Calculated properties

compound & symmetry & case & theory & theoretical largest spacing between adjacent energy levels near the Fermi level [eV] & theoretical E_gap (HOMO-LUMO) [eV] & expt. \\
\hline
CdHg2Zn2Te5 & Imm2 & neutral Te vacancy (next to 4 Zn), 30-atom cell & HSE06@PBE & 1.267 & 1.267 & - \\
GeSi₅ & #10 & - & PBE0@PBE & 1.750 & 1.750 & - \\
Mg3ZnO4 & Cmmm & Ga substituting for Zn, 1 in 4 & PBE & 2.605 & 0.000 & - \\
MgCd2HgTe4 & Cm & - & PBEsol & 0.561 & 0.561 & - \\
GeYSbTe4 & - & sheet & PBE & 0.724 & 0.724 & - \\
O3-NaRhO2 & R-3m & under -3% of biaxial strain in the (0001) plane & HSE06@PBE & 3.208 & 3.208 & unstrained NaRhO2 (R-3m): band gap 1.8 eV (298 K, UV-vis diffuse reflectance) \\
BiSc₂LaO₆ & #146 & Zr_Sc (site 2 of 2), with 12.5% zirconium & revPBE & 1.886 & 0.350 & - \\
InGa2N3 & P3m1 & Al substituting for Ga (site 2 of 4), 1 in 12 & HSE06@PBE & 1.462 & 1.462 & - \\